Computed values

## Ti2Ga (P63/mmc)
optB88-vdW results
E_form: -0.40 eV atom⁻¹
observed: formation enthalpy -117 kJ/mol (powder, 298 K, direct synthesis calorimetry)

## demicheleite-(Cl) (bismuth thiochloride) (Pnma, orthorhombic)
PBE results
remark: it relaxed far from the starting structure
E_form: -0.68 eV atom⁻¹
observed: formation enthalpy -207.5 kJ/mol (powder, 298 K, decomposition pressure measurements)

## NaCl-type ytterbium(III) phosphide
PBE+D3 results
E_form: -1.27 eV atom⁻¹

## Zr5Sn3 (P63/mcm)
PET-MAD (a learned potential that was trained on r²SCAN), at its own relaxed structure and not DFT's results
E_form: -0.64 eV atom⁻¹
observed: formation enthalpy -570 kJ/mol, or -0.738 eV per atom

## zinc-blende beryllium telluride
OFR2 results
E_form: -0.44 eV atom⁻¹

## rock-salt ytterbium(II) selenide (Fm-3m, cubic)
OFR2 results
E_form: -2.11 eV atom⁻¹
observed: formation enthalpy -443.9 kJ/mol (298 K, mean of second and third law, EuSe thermal functions used, Knudsen weight loss)

## VAgK2S4 (Fddd, orthorhombic)
HSE06 results
E_form: -1.05 eV atom⁻¹

## Pt2B (P6_3/mmc, hexagonal)
AM05 results
E_form: -0.21 eV atom⁻¹

## B2 OsTi (Pm-3m, cubic)
HSE06 results
E_form: -0.91 eV atom⁻¹

## gamma'-MoBi2O6
r²SCAN+D3 results
remark: D3 may have made this false
E_form: -1.76 eV atom⁻¹

## rock-salt LaSb (Fm-3m)
HSE06+D3 results
E_form: -1.50 eV atom⁻¹
observed: formation enthalpy -70.8 kcal/mol, or -1.54 eV/atom (NaCl type)

## GaPd (P2_13, cubic)
AM05 results
E_form: -0.72 eV atom⁻¹
observed: formation enthalpy -143 kJ/mol (give or take 0.024, by high-temperature direct synthesis calorimetry)

## Ba5In4Te4S7 (Imm2)
revPBE+D3 results
E_form: -1.35 eV atom⁻¹

## B2 CuSc
PBE+D3 results
E_form: -0.27 eV atom⁻¹

## PrPt (Pnma)
vdW-DF2 results
E_form: -1.34 eV atom⁻¹
observed: PrPt (Cmcm): formation enthalpy -206.9 kJ/mol, or -1.072 eV/atom (298 K, high temperature calorimetry)

## β-gallium sesquioxide
PBE+D3 results
E_form: -1.90 eV atom⁻¹
observed: formation enthalpy -1089 kJ/mol, or -2.257 eV/atom (298.15 K)